Calculated properties

r²SCAN gives Sr2HfSnO6 (I4/m) (+2% strain applied along the [110] axis) an average volume per atom of 13.6 A^3/atom. r²SCAN predicts that aluminum phosphate (I-4) has an average volume per atom of 15.4 A^3/atom. Experimentally, it has a volume of 12.94 Å³/atom (diffraction). PBE+U gives ScVGe2O7 (Cmme) an average volume per atom of 10.9 A^3/atom. PBEsol gives Hf2TiNiSi8 (Pm) (+4.5% biaxial strain in the (001) plane) an average volume per atom of 15.5 A^3/atom. PET-OMat-S (machine-learned potential) gives Al2PSb (R3m) (at 4 GPa) an average volume per atom of 23.8 A^3/atom. LDA predicts that lithium chloride (I4/mmm) has an average volume per atom of 18.6 A^3/atom. In the lab, LiCl (Fm-3m) shows a volume of 17.00 Å³/atom (diffraction). SevenNet-0 (machine-learned potential) predicts that cubic iron(II,III) oxide (biaxially strained by +1.6% in the (001) plane) has an average volume per atom of 11.4 A^3/atom. Experimentally, unstrained Fe3O4 (Fd-3m) has a volume of 10.56 Å³/atom (diffraction). SCAN predicts that B1 rubidium chloride (under 1.5 GPa) has an average volume per atom of 33.1 A^3/atom. As measured, RbCl (Fm-3m) at ambient pressure has a volume of 35.60 Å³/atom (diffraction). rigid-ion Morse (force field) gives SnZr2O6 (C2) (remark: doubtful) an average volume per atom of 26.5 A^3/atom. SevenNet-l3i5 (machine-learned potential) gives KLaSn2O6 (P4/mmm) an average volume per atom of 13.8 A^3/atom. r²SCAN+SOC gives tungsten mononitride (F-43m) an average volume per atom of 12.5 A^3/atom. Experiment gives WN (P-6m2) a volume of 10.23 Å³/atom (diffraction). PET-MAD-S 1.6 (machine-learned potential) gives BaSrTa2O6 (P4/mmm) (-1.6% strain applied along the [100] axis) an average volume per atom of 13.2 A^3/atom. SevenNet-l3i5+D3(BJ) (machine-learned potential) predicts that hafnium disulfide (P6_3mc) has an average volume per atom of 21.9 A^3/atom. PBE predicts that Cs2Al2SO3 (R-3m) (+0.75% biaxial strain in the (0001) plane) has an average volume per atom of 21.2 A^3/atom. r²SCAN gives Mo3Cr3Sn2 (R32) an average volume per atom of 15.1 A^3/atom. PBE predicts that LaY2LuO6 (Cm) (biaxially strained by +1.5% in the (100) plane) has an average volume per atom of 14.7 A^3/atom.